As measured, Al0.8Ga0.2Sb (alloy, F-43m) has a band gap of 1.49 eV (300 K, cast ingot, p-type 8.6e17 to 2.8e18 cm-3, optical). GaAl$_{4}$Sb$_{5}$ (Imm2) (+1% [010] uniaxial strain) was studied in PBEsol, where its calculated direct band gap equals 0.994 eV.
Si$_{3}$As$_{3}$N (P6$_{3}$/m) was studied in HSE06@PBE, where its calculated direct band gap equals 1.868 eV.
Within GW (G₀W₀@PBE), KMgScN$_{2}$ (P$\bar{4}$m2) (under uniaxial strain of +2.4% in the [001] direction, other dimensions fixed) is found to have a calculated direct band gap of 3.304 eV.
Sr$_{2}$AlBiO$_{6}$ (Fm$\bar{3}$m) was studied in HSE06@PBE, where its calculated direct band gap equals 1.937 eV.
Within rVV10, Mo$_{2}$S$_{3}$Te (P3m1) (under uniaxial strain of +1% in the [11$\bar{2}$0] direction, other dimensions fixed) (remark: doubtful: the gap is so narrow that the bands may be crossed or inverted) is found to have a calculated direct band gap of 0.691 eV.
InGa$_{2}$Al$_{3}$N$_{6}$ (P3m1) (-1% [0001] uniaxial strain) was studied in PBE, where its calculated direct band gap equals 1.294 eV.
As measured, ScN (rock-salt, Fm-3m) has a smallest direct gap of 2.1 eV. Within GW (G₀W₀@PBE), h-ScN (P6$_{3}$/mmc) is found to have a calculated direct band gap of 2.221 eV.
SiGe (Imm2) was studied in GW (G₀W₀@PBE), where its calculated direct band gap equals 1.589 eV.
Measurements on Ge2SSe (alloy, Pnma) find a smallest direct gap of 1.38 eV (polarised absorption and photoreflectance). Within GW (G₀W₀@PBE), Ge$_{2}$SSe (Pmn2$_{1}$) is found to have a calculated direct band gap of 1.426 eV.
Within PBE, CdZnTe$_{2}$ (Pmm2) (biaxially strained by +1.5% in the (001) plane) is found to have a calculated direct band gap of 0.709 eV.
GeSiO4 (P63) (-3% biaxial strain in the (0001) plane) was studied in HSE06@PBE, where its calculated direct band gap equals 6.271 eV.
Sr$_{2}$SnS$_{4}$ (Ama2) was studied in HSE06@PBE, where its calculated direct band gap equals 3.442 eV.
In the lab, unstrained AgGaS2 (chalcopyrite, I-42d) shows a band gap of 2.55 eV. Within HSE06@PBE, AgGaS2 (I-42d) (on the lattice of AgGaSe2) is found to have a calculated direct band gap of 1.804 eV.
In experiments on unstrained Ga0.5In0.5P (alloy, F-43m), the band gap is 1.9 eV (298 K, direct, random alloy (disordered Ga/In)). InGaP$_{2}$ (P3m1) (under uniaxial strain of -3% in the [1$\bar{1}$00] direction, other dimensions fixed) was studied in HSE06@PBE, where its calculated direct band gap equals 1.322 eV.
Within HSE06, Y$_{2}$ScInN$_{4}$ (Cm) is found to have a calculated direct band gap of 2.349 eV.
Y2AlN3 (C2/m) was studied in r2SCAN, where its calculated direct band gap equals 1.048 eV.